Computed values

* rhombohedral Cd3HgSSe3 [R3m]: HSE06@PBE theoretical energy gap 1.09 eV
* (11-20) trigonal ordered In0.5Ga0.5N surface [P3m1], d_slab = 8.4 Å: HSE06@PBE theoretical energy gap 1.68 eV; vs experimental value: In0.5Ga0.5N (alloy, wurtzite, P63mc): band gap 1.75 eV (film, 295 K, optical absorption)
* Ge2MoCrTe6 [R3], sheet, 2 layers: PBE+D3(BJ) theoretical energy gap 0.00 eV
* orthorhombic LaScO3 [Pnma]: TPSS theoretical energy gap 4.16 eV; vs experimental value: band gap 6.0 eV (onset of optical conductivity)